When orthorhombic I<sub>3</sub>PbTl in Cmcm, orthorhombic is calculated with r²SCAN+rVV10, the enthalpy of formation is -0.7 eV per atom. We ran r2SCAN meta-GGA on ZrGeSi2 in Cmcm and found that its enthalpy of formation is -0.4 eV per atom. We ran r2SCAN meta-GGA on tetragonal LaMn<sub>2</sub>Si<sub>2</sub> in I4/mmm, tetragonal and found that its enthalpy of formation is -0.6 eV per atom. When NaLiMoO4 in P4122 is calculated with r2SCAN meta-GGA, the enthalpy of formation is -2.3 eV per atom. When CaLu2Se4 in R-3m is calculated with HSE06+D3, the enthalpy of formation is -2.1 eV per atom. When tetragonal InLaPtSn<sub>2</sub> in P4/nmm, tetragonal is calculated with DFT (PBEsol), the enthalpy of formation is -0.7 eV per atom. When monoclinic Nd<sub>2</sub>O<sub>6</sub>TiZn in P2<sub>1</sub>/c, monoclinic is calculated with r2SCAN meta-GGA, the enthalpy of formation is -3.2 eV per atom. When tetragonal AsPdSc in P4/nmm, tetragonal is calculated with r²SCAN+rVV10, the enthalpy of formation is -1.2 eV per atom. We ran r²SCAN+rVV10 on CsBeBN2 in Pmc21 and found that its enthalpy of formation is -1.0 eV per atom. When tetragonal AsSZr in P4/nmm, tetragonal is calculated with r²SCAN+rVV10, the enthalpy of formation is -1.3 eV per atom. We ran r2SCAN meta-GGA on rhombohedral AlLuO<sub>3</sub> in R-3, rhombohedral and found that its enthalpy of formation is -3.5 eV per atom. When cubic Ag<sub>2</sub>O<sub>4</sub>Se in Fd-3m, cubic is calculated with r2SCAN meta-GGA, the enthalpy of formation is -0.5 eV per atom. As measured, Ag2O4Se (Fddd) has a formation enthalpy of -420.5 kJ/mol (compiled standard enthalpy of formation).